| compound | space group | system | theory | remark | result | measured |
|---|---|---|---|---|---|---|
| Co1 O6 Rb2 Se2 | C2/m, No. 12 | - | PBE+U | - | largest spin moment on one atom 2.740 μB | - |
| Ni3 O6 W1 | R3, No. 146 | - | GGA-PBE | - | largest spin moment on one atom 1.524 μB | - |
| Cs1 O3 V1 | Pbcm, No. 57 | - | r²SCAN | - | largest spin moment on one atom 0.000 μB | - |
| cubic Co3O4 | - | -2.25% biaxial strain in (111), no Poisson relaxation | GGA-PBEsol | not the ground state | largest spin moment on one atom 2.230 μB; mean in-plane stress, positive in tension -13.33 GPa | unstrained Co3O4 (normal spinel, Fd-3m): ordered moment 3.02 μB (for Co) |
| Ag1 Ni1 O7 P2 | Cc, No. 9 | - | r²SCAN | - | largest spin moment on one atom 1.680 μB | - |
| Cu1 F4 In1 | Cmmm, No. 65 | [010]–[100] shear strain: +1.8% | GGA-PBE | - | largest spin moment on one atom 0.148 μB; energy relative to the unstrained cell 0.099 meV/atom; shear stress 0.109 GPa | - |
| Ni1 Ru5 Ti4 | P4/mmm, No. 123 | - | GGA-PBE | doubtful | largest spin moment on one atom 0.631 μB | - |
| Mn1 Pt6 Si1 | P4/mmm, No. 123 | - | GGA-PBE | not the ground state; doubtful | largest spin moment on one atom 3.851 μB | - |
| Bi1 Mn1 Se3 | C2/m, No. 12 | - | DFT-LDA | - | largest spin moment on one atom 2.650 μB | - |
| Ba2AuVO6 | I4/mmm | - | PBE+U | - | largest spin moment on one atom 0.000 μB | - |
| Co1 Mn1 O6 Sn2 | R3, No. 146 | under biaxial strain of -1.5% in the (0001) plane | GGA-PBE | not the ground state | largest spin moment on one atom 4.393 μB; energy relative to the unstrained cell 5.314 meV/atom; mean in-plane stress, positive in tension -4.529 GPa | - |
| Co1 Cu1 Ti2 | P4/mmm, No. 123 | [100]–[001] shear strain: +6.75% | GGA-PBEsol | doubtful | largest spin moment on one atom 0.380 μB | - |
| Cr1 Mg1 O2 | R-3m, No. 166 | - | GGA-PBEsol | not the ground state; doubtful | largest spin moment on one atom 1.819 μB | - |
| Co1 O7 P2 Tl2 | P-421m, No. 113 | - | PBE+U | - | largest spin moment on one atom 2.730 μB | - |
| Fe2 Lu1 O4 | C2/m, No. 12 | under biaxial strain of +2% in the (001) plane | PW91 | - | largest spin moment on one atom 3.648 μB | - |
| Ga3 Ge1 Ni2 | Fd-3m, No. 227 | - | GGA-PBE | - | largest spin moment on one atom 0.000 μB | - |